Simulation summary

Q: What does DFT (PBEsol) give for ZrWMo4N6 in P3m1 (-1.2% uniaxial strain along [1-100])?
A: The average volume per atom is 10.1 Å³ per atom.

Task: estimate the revPBE result for Ge4SnSiN8 in R3m (biaxially strained by +1% in the (0001) plane).
Answer: average volume per atom 10.8 Å³ per atom

Task: estimate the DFT (PBEsol) result for CdHgZn2S4 in P3m1.
Answer: average volume per atom 22.0 Å³ per atom

Q: What does MACE-MPA-0 (machine-learned potential) give for Ta2Al3C4 in P6_3/mmc?
A: The average volume per atom is 11.3 Å³ per atom.

Task: estimate the PET-OMat-S (machine-learned potential) result for Na2HPO4 in P21.
Answer: average volume per atom 11.9 Å³ per atom

Q: What does DFT (PBEsol) give for Zn3Sn2Te5 in C2/m?
A: The average volume per atom is 25.8 Å³ per atom.

Q: What does DFT (PBE) give for K2NaCl3 in P-3m1 (biaxially strained by +1.5% in the (0001) plane)?
A: The average volume per atom is 29.3 Å³ per atom.

Task: estimate the rigid-ion Morse (force field) result for BaSrGe2O6 in P4/mmm.
Answer: average volume per atom 11.6 Å³ per atom

Q: What does DFT (PBEsol) give for simple cubic Ge?
A: The average volume per atom is 18.9 Å³ per atom.
When Ge (Fd-3m) is measured, the volume is 22.63 Å³/atom (298 K, diffraction).

Task: estimate the DFT (PBE) result for MgCd3Zn2O6 in P3m1 (P3m1 ordered phase, 12% dissimilar pairs).
Answer: average volume per atom 14.6 Å³ per atom

Task: estimate the PET-MAD-S 1.6 (machine-learned potential) result for Ga2CO in P3m1 (external pressure of 2.5 GPa).
Answer: average volume per atom 12.1 Å³ per atom

Q: What does DFT-LDA give for ZrNbF6 in Fm-3m?
A: The average volume per atom is 16.8 Å³ per atom.

Q: What does GFN1-xTB (tight binding) give for 2H-WSe2 (biaxially strained by -1% in the (0001) plane)?
A: The average volume per atom is 18.5 Å³ per atom.
Measurements on unstrained WSe2 (P63/mmc) find a volume of 20.26 Å³/atom (diffraction).

Q: What does r2SCAN meta-GGA give for face-centered cubic Rh?
A: The average volume per atom is 13.8 Å³ per atom.
Experiment gives it a volume of 13.75 Å³/atom (diffraction).

Task: estimate the DFT-LDA result for ZnGaAlO4 in Imma.
Answer: average volume per atom 9.7 Å³ per atom

Task: estimate the DFT (PBE) result for Ga2Al2N3P in Cm.
Answer: average volume per atom 13.4 Å³ per atom